Computed values

Li (lithium) (space group Im-3m, cubic); PBE; B0: 14 GPa [experimental value: bulk modulus 11.6 GPa (experimental value quoted from Kittel's table)]
Li4Na2HgPb (space group P4/mmm, tetragonal); PET-OMAD-S (machine-learned potential); B0: 21 GPa
zinc-blende indium nitride; LDA; B0: 144 GPa [experimental value: InN (wurtzite, P63mc): bulk modulus 140 GPa (X-ray)]
Co (space group Fm-3m); AM05; B0: 234 GPa [experimental value: bulk modulus 182 GPa (300 K)]
TiMo6 (space group Fmmm, orthorhombic); SevenNet-l3i5 (machine-learned potential); B0: 239 GPa
alpha-lithium oxide; PET-OMAD-S+D3(BJ) (machine-learned potential); B0: 93 GPa [experimental value: bulk modulus 89 GPa (room temperature or extrapolated to static limit)]
half-Heusler LuNiSb; PBE+U; B0: 95 GPa
BiSc2InN4 (space group P4/mmm, tetragonal); PBEsol; B0: 169 GPa
SnGe5N8 (space group R-3m); PET-OMat-S+D3(BJ) (machine-learned potential); B0: 205 GPa
cubic magnesium stannide; LDA; B0: 47 GPa [experimental value: bulk modulus 41.66 GPa (298 K, adiabatic)]
PbTe (lead telluride) (space group Fm-3m, cubic); r²SCAN+rVV10; B0: 45 GPa [experimental value: bulk modulus 40.9 GPa (cubic, 302 K)]
C15 ThOs2; PET-OMat-S (machine-learned potential); B0: 204 GPa
InGa3Al2P6 (space group R3, rhombohedral); PBEsol; B0: 81 GPa
Zr3W2Si3 (space group P6_3/mcm, hexagonal); PET-OMat-S (machine-learned potential); B0: 169 GPa
CuAgCl2 (space group P4/mmm, tetragonal); MACE-MPA-0+D3(BJ) (machine-learned potential); B0: 55 GPa
Sr2NiVO6 (space group P4/mmm, tetragonal); PET-OMat-S (machine-learned potential); B0: 130 GPa
CaAl2HfO6 (space group P4/mmm); r²SCAN+rVV10; B0: 224 GPa
InGaNSb (space group R3m, rhombohedral); PBEsol; B0: 71 GPa
In2Ga2SSe3 (space group P3m1, trigonal); PBE+D3(BJ); B0: 29 GPa
Zr4GeP7 (space group Pm, monoclinic); PET-MAD-S 1.6 (machine-learned potential); B0: 122 GPa
Ga4AlNAs4 (space group R3m, rhombohedral); GFN1-xTB (tight binding); B0: 64 GPa
Sc3InN4 (space group R-3m); PBEsol; B0: 205 GPa
B2 NiMn (space group Pm-3m, cubic); PBE; B0: 148 GPa
hexagonal cadmium telluride; PBE; B0: 39 GPa [experimental value: CdTe (zincblende, F-43m): bulk modulus 44.5 GPa]